Simulation summary

Formula  Symmetry  System  Functional  Remark  Volume per atom [A^3/atom]  experiment
Al3 Cu1 Nb1 Ta1  R3m, no. 160  -2% [1-100] uniaxial strain  PET-MAD-S 1.6 (machine-learned potential)  -  14.7  -
Br2 Cd1 O2 Sr2  C2/m, no. 12  -  LDA  -  21.7  -
AlTe  Fm-3m  -0.75% uniaxial strain along [001]  PET-OMAD-S (machine-learned potential)  -  24.0  -
In1 O3 Si1  P-31m, no. 162  -  HSE06  -  13.5  -
Mg2OS  Cm  -  r2SCAN  -  16.1  -
Ga1 Ir1 Mg1 Ti1  F-43m, no. 216  -  SCAN+rVV10  -  14.5  -
Ag1 Ba2  P-3m1, no. 164  -  HISS+SOC  -  54.6  -
Ba1 Sr2 Te3  P-3m1, no. 164  -  r2SCAN  -  39.8  -
CuPt-ordered InAlP2  R3m  -1% biaxial strain in the (0001) plane  SCAN+rVV10  -  22.4  -
In1 Ni2 Ti1  Fm-3m, no. 225  -  OFR2  -  13.8  -
BaPdGeSi2  I4mm  -  rSCAN  -  20.6  -
Ru1 V5  Cmmm, no. 65  (100)-plane biaxial strain: +1.5%  PET-OMAD-S (machine-learned potential)  -  13.1  -
In1 O2 Ti4 Zn1  P-6m2, no. 187  (10-10)-plane biaxial strain: -1.2%  HISS  -  13.1  -
Ag1 Au1 La1 Si2  F222, no. 22  -  PBEsol  -  19.0  -
BaCaIr2Ge6  Amm2  -  PBEsol  -  20.0  -
Zn5S2Se2Te  R3m  +3% biaxial strain in the (10-10) plane  SG4  -  22.9  -
Cu1 Mg1 Zn1 Zr1  F-43m, no. 216  -  LDA  -  15.8  -
Cd2Hg2ZnSe5  Cm  -  revPBE0  -  28.4  -
defect chalcopyrite ZnAl<sub>2</sub>Se<sub>4</sub>  -  -  PET-OMAD-S (machine-learned potential)  -  23.5  volume 23.58 Å³/atom (diffraction)
Ag1 Cu5  P4/mmm, no. 123  +1.5% [110] uniaxial strain  PBEsol  -  12.3  -
As1 B2 In2 P3  P3m1, no. 156  -  PET-OMAD-S (machine-learned potential)  -  17.3  -
L12 Pt<sub>3</sub>Sn  Pm-3m, no. 221  -  HSE06  -  16.2  volume 16.00 Å³/atom (diffraction)
Ni5 P1 Si1  P4/mmm, no. 123  -  HSE12  -  10.8  -
Se2 Sn1  Fdd2, no. 43  -  PBEsol  -  30.3  Se2 Sn1 (P-3m1): volume 25.73 Å³/atom (diffraction)
rhombohedral BaTiO<sub>3</sub>  -  -2.4% [1-100] uniaxial strain  rigid-ion Morse (force field)  doubtful  12.7  unstrained BaTiO3 (R3m): volume 12.83 Å³/atom (diffraction)
Mg2 Pd3 Sn1  P-3m1, no. 164  -  r2SCAN-L  -  16.6  -
S1 Sb1 Sc2  C2/m, no. 12  -  HSE06  -  21.1  -
Y3PdZn2  P-3m1  -  r2SCAN+SOC  -  22.1  -
Al1 Fe2 Ge1  P4/mmm, no. 123  -  optB86b-vdW  -  11.6  -
Si2 Ta2 Ti1 Zr1  P4mm, no. 99  -  r2SCAN-L  -  17.4  -
Rh1 Sc4 Zr1  P4/mmm, no. 123  -  r2SCAN+SOC  -  22.1  -
IrRuCu2Al4  Cmm2  -  mBEEF  -  13.1  -